Simulation summary

PBEsol predicts that Cd8S3Te5 [P3m1] has a lattice constant a of 4.414 Å, a lattice constant c of 28.92 Å, a density of 5.557 g/cm³, a mean distance to the nearest neighbour of 2.650 Å, a shortest distance from Te to its first shell of neighbours of 2.766 Å and a longest distance from Te to its first shell of neighbours of 2.819 Å.
r²SCAN gives Hg₂Cd₅SeTe₆ [Imm2] a lattice constant a of 4.603 Å, a lattice constant b of 32.20 Å, a lattice constant c of 6.486 Å, a density of 6.246 g/cm³, a mean distance to the nearest neighbour of 2.787 Å and a shortest distance from Te to its first shell of neighbours of 2.826 Å.
PBEsol predicts that NiPdCoMn [Pmm2] has a lattice constant a of 2.634 Å, a lattice constant b of 3.559 Å, a lattice constant c of 5.202 Å, a density of 9.500 g/cm³, a mean distance to the nearest neighbour of 2.460 Å and a shortest distance from Ni to its first shell of neighbours of 2.491 Å.
PBEsol gives rutile TiO2 [P42/mnm] (-0.5% biaxial strain in the (001) plane) a lattice constant a of 4.571 Å, a lattice constant c of 2.950 Å, a density of 4.303 g/cm³, a mean distance to the nearest neighbour of 1.944 Å, a shortest distance from Ti to its first shell of neighbours of 1.944 Å and a longest distance from Ti to its first shell of neighbours of 1.967 Å. In experiments on unstrained TiO2 (P42/mnm), a = 4.59, c = 2.96 Å (powder, X-ray diffraction). In experiments on unstrained TiO2 (rutile, P42/mnm), the density is 4260 kg/m³ (298 K).
PBEsol predicts that AlGaInSb₃ [Pmm2] has a lattice constant a of 4.431 Å, a lattice constant b of 4.434 Å, a lattice constant c of 18.79 Å, a density of 5.190 g/cm³ and a mean distance to the nearest neighbour of 2.692 Å.
PBE gives NbTaSe₅ [Cm] (-1.5% uniaxial deformation along [001]) a lattice constant a of 10.15 Å, a lattice constant b of 8.634 Å, a lattice constant c of 6.592 Å, a density of 5.056 g/cm³, a mean distance to the nearest neighbour of 2.401 Å and a shortest distance from Ta to its first shell of neighbours of 2.357 Å.
PBE+U predicts that Ni₆Sr₂BaO₁₂ [P6̄] has a lattice constant a of 9.408 Å and a lattice constant c of 3.129 Å.
PBE predicts that SnSiO₄ [P2] has a lattice constant a of 5.856 Å, a lattice constant b of 5.149 Å, a lattice constant c of 9.454 Å, a density of 3.685 g/cm³, a mean distance to the nearest neighbour of 1.728 Å and a β of the conventional cell of 91.40 °.